First-principles data

C14 ZrOs₂ by PET-MAD-S 1.6 (machine-learned potential) -> atomic volume 16.8 Å³ per atom; vs measured: volume = 16.57 Å³/atom (diffraction)
BN (#187), initially P-6m2 by LDA -> atomic volume 8.7 Å³ per atom; vs measured: BN (F-43m): volume = 5.91 Å³/atom (diffraction)
Sc₄YAl₂N₇ (#160), pressurized to 16 GPa by PBE -> atomic volume 10.4 Å³ per atom
CsRbCd₂F₆ (#225), uniaxial strain ε = -1% along [111] by PW91 -> atomic volume 18.4 Å³ per atom